Calculated properties

Calculations on Cd6SnO8 (Fm-3m) with r²SCAN yield an a-axis length of 9.370 angstrom, a theoretical density of 7.439 g/cm^3 and an avg. NN distance rNN of 2.222 angstrom.
Calculations on TiMoSi3C5 (P3m1) (-1% biaxial strain in the (0001) plane) with r²SCAN yield an a-axis length of 3.103 angstrom, a lattice parameter c of 13.48 angstrom, a theoretical density of 4.258 g/cm^3, an avg. NN distance rNN of 1.911 angstrom, a minimum first-shell coordination distance d_min of C of 1.875 angstrom and a longest C–neighbour distance in the first coordination sphere of 2.121 angstrom.
With GGA-PBEsol, we obtain for D019 Fe3Ga (P63/mmc) an a-axis length of 5.093 angstrom, a lattice parameter c of 4.112 angstrom, a theoretical density of 8.531 g/cm^3, an avg. NN distance rNN of 2.469 angstrom, a minimum first-shell coordination distance d_min of Fe of 2.443 angstrom and a longest Fe–neighbour distance in the first coordination sphere of 2.649 angstrom.
Calculations on calcium tungsten oxide (I41/a) with HSE yield an a-axis length of 5.263 angstrom, a lattice parameter c of 11.40 angstrom, a theoretical density of 6.055 g/cm^3, an avg. NN distance rNN of 1.893 angstrom, a minimum first-shell coordination distance d_min of W of 1.780 angstrom and a longest W–neighbour distance in the first coordination sphere of 1.780 angstrom. In experiments on it, a = 5.242, c = 11.372 Å (scheelite, 298 K, X-ray diffraction) and the density is 6.12 g/cm³ (tetragonal, 293 K, X-ray density).
With r²SCAN, we obtain for orthorhombic lanthanum indate (uniaxial [100] strain of -0.75%) an a-axis length of 5.905 angstrom, a b lattice parameter of 8.272 angstrom, a lattice parameter c of 5.750 angstrom, a theoretical density of 7.135 g/cm^3, an avg. NN distance rNN of 2.208 angstrom and a minimum first-shell coordination distance d_min of O of 2.159 angstrom. Experiment gives LaInO3 (Pnma) a = 5.932, b = 8.214, c = 5.718 Å (powder XRD, on the paper's own axes).
Calculations on MgCdHg3S5 (R3m) with r²SCAN yield an a-axis length of 4.153 angstrom, a lattice parameter c of 50.63 angstrom, a theoretical density of 5.920 g/cm^3, an avg. NN distance rNN of 2.525 angstrom, a minimum first-shell coordination distance d_min of Mg of 2.451 angstrom and a longest Mg–neighbour distance in the first coordination sphere of 2.490 angstrom.
With HSE, we obtain for barium metavanadate (C222) an a-axis length of 8.469 angstrom, a b lattice parameter of 12.75 angstrom, a lattice parameter c of 7.954 angstrom, a theoretical density of 3.889 g/cm^3, an avg. NN distance rNN of 1.784 angstrom and an average distance between Ba and its 8 nearest neighbours of 2.856 angstrom. Experiment gives it a = 8.48, b = 12.61, c = 7.92 Å (synchrotron powder X-ray diffraction, on the paper's own axes).
With HSE, we obtain for Li3TaS4 (P-43m) an a-axis length of 6.088 angstrom, a theoretical density of 2.428 g/cm^3 and an avg. NN distance rNN of 2.365 angstrom.